| compound | symmetry | system | functional | remark | result | measured |
|---|---|---|---|---|---|---|
| Mg3Zn3S5Se | P3m1 | - | PBEsol | - | elastic Debye temperature 317.8 K | - |
| V-Pt compound VPt | P4/mmm, tetragonal | - | PBEsol | - | volume 13.8 Å³ per atom | volume 14.08 Å³/atom (diffraction) |
| Li-Ag-Pt-Sn compound LiAgPtSn | F-43m, cubic | - | PBEsol | - | bulk modulus 115 GPa | - |
| ordered CsCuS<sub>0.5</sub>Se<sub>0.5</sub> | Amm2, orthorhombic | - | HSE06 | - | calculated smallest direct gap 2.682 eV | - |
| BeBaAsH | P3m1, trigonal | - | r2SCAN | - | electron effective mass 0.79 electron masses | - |
| 2H-WTe<sub>2</sub> | - | uniaxially strained by +1.6% along [0001] | r²SCAN+rVV10 | - | calculated band gap 0.99 eV | WTe2 (1T', 6-layer polytype): band gap 0.06 eV (quantum spin Hall monolayer on bilayer graphene/6H-SiC, scanning tunneling spectroscopy) |
| ordered In<sub>2</sub>Sb<sub>0.5</sub>As<sub>0.5</sub>Bi | I-4, tetragonal | - | r2SCAN | - | volume 35.0 Å³ per atom | - |
| Zn4STe3 | Pmm2 | - | r2SCAN | - | highest zone-centre vibration of the computed cell 284.3 cm⁻¹ | - |
| rock-salt PbSe | Fm-3m, cubic | uniaxially strained by -3.6% along [111] | LDA | - | lowest optical phonon at the zone centre (negative if imaginary) 55.97 cm⁻¹ | - |
| Rb2CaCl2I2 | I4/mmm | at 4.5 GPa | r2SCAN | - | lattice constant a 5.120 Å; lattice constant c 17.26 Å; density 3.931 g/cm³; mean distance to the nearest neighbour 2.927 Å; shortest distance from Ca to its first shell of neighbours 2.560 Å; longest distance from Ca to its first shell of neighbours 2.560 Å | - |
| magnesium tin nitride (MgSnN<sub>2</sub>) | I4<sub>1</sub>/amd, tetragonal | - | PBEsol | - | lowest optical phonon at the zone centre (negative if imaginary) 155.4 cm⁻¹ | - |
| TiS | P63/mmc | - | OFR2 | - | calculated band gap 0.00 eV | - |
| yttrium aluminum oxide (YAlO<sub>3</sub>) | Imma, orthorhombic | - | rev-vdW-DF2 | - | calculated smallest direct gap 4.364 eV | - |
| ZnCd<sub>5</sub>Se<sub>3</sub>STe<sub>2</sub> | Cm, monoclinic | - | HSE06 | - | volume 29.4 Å³ per atom | - |
| Ga<sub>3</sub>In<sub>4</sub>P<sub>3</sub>As<sub>4</sub> | R3m, rhombohedral | uniaxially strained by -3% along [0001] | r2SCAN | - | mean transverse strain 0.712 % | - |
| BaLiBO<sub>3</sub> | C2/m, monoclinic | - | HSE06 | - | calculated smallest direct gap 5.809 eV; hole mass (harmonic mean over directions) 3.118 m_e | - |
| NaAlHfO4 | I-4 | - | PBEsol | - | electron effective mass 0.54 electron masses | - |
| TeSbI | P3m1, trigonal | - | vdW-DF3-opt1 | - | calculated band gap 0.75 eV | TeSbI (phase not stated): optical gap 1.28 eV (in the basal plane, E perpendicular to c) |
| lanthanum aluminum silicide (LaAl<sub>2</sub>Si<sub>2</sub>) | P-3m1, trigonal | - | sX-LDA | - | calculated band gap 0.00 eV | - |
| Mo-V-Rh compound Mo<sub>2</sub>VRh | P4/mmm, tetragonal | - | PBEsol | - | bulk modulus 260 GPa | - |
| Mn-Co-Tl-In compound MnCo<sub>4</sub>Tl<sub>2</sub>In | Pmmm, orthorhombic | - | r2SCAN | - | density of states within about 0.2 eV of the Fermi level 0.497 states/eV per atom; spin polarisation near the Fermi level -35.09 %; largest spin moment on one atom 3.792 μB | - |
| Hf2MnN | Cmcm | - | r2SCAN | - | density of states within about 0.2 eV of the Fermi level 0.407 states/eV per atom; spin polarisation near the Fermi level -16.99 %; largest spin moment on one atom 3.871 μB | - |
| KNa2Au3P2 | R-3m | +4.5% shear strain between [1-100] and [0001] | r²SCAN+SOC | - | energy relative to the unstrained cell 2.635 meV/atom; shear stress 0.818 GPa | - |
| cesium potassium beryllium arsenide (Cs<sub>2</sub>K<sub>2</sub>BeAs<sub>2</sub>) | R-3m, rhombohedral | - | HSE06 | - | volume 39.5 Å³ per atom | - |
| rhombohedral KNbO3 | R3m | -1% biaxial strain in the (11-20) plane | r2SCAN | - | lattice constant c 6.915 Å; density 4.656 g/cm³; mean distance to the nearest neighbour 2.060 Å; shortest distance from O to its first shell of neighbours 1.889 Å; longest distance from O to its first shell of neighbours 2.136 Å; strain normal to the (11-20) plane 0.686 % | unstrained KNbO3 (orthorhombic, Amm2): density 4.617 g/cm³ |
| NaPt2Se3 | R-3m | - | Hartree-Fock | doubtful: it relaxed to a cell whose proportions differ from the given one's by over 8% | bulk modulus 32 GPa | - |
| ordered GaAs<sub>0.4</sub>Sb<sub>0.6</sub> | Imm2, orthorhombic | - | LDA | doubtful: it includes the strain energy of another functional's geometry | formation energy -0.18 eV per atom | - |
| Na<sub>3</sub>Fr<sub>2</sub>BrCl<sub>4</sub> | Cm, monoclinic | - | PBEsol | - | volume 31.2 Å³ per atom | - |
| K<sub>3</sub>Rb<sub>3</sub>Te<sub>2</sub>SSe<sub>3</sub> | R3, rhombohedral | - | LDA | - | formation energy -0.91 eV per atom | - |
| cesium potassium magnesium selenide (CsKMgSe<sub>2</sub>) | I-4m2, tetragonal | - | optB88-vdW | - | hole mass (harmonic mean over directions) 1.663 m_e | - |
| zinc molybdenum nitride (ZnMoN<sub>2</sub>) | P6<sub>3</sub>/mmc, hexagonal | +1.5% biaxial strain parallel to (10-10), zero out-of-plane strain | r2SCAN | - | calculated band gap 0.35 eV | - |
| Sr2RuAuSi2 | P-4m2 | - | r²SCAN+rVV10 | doubtful: it includes the strain energy of another functional's geometry | formation energy -0.47 eV per atom | - |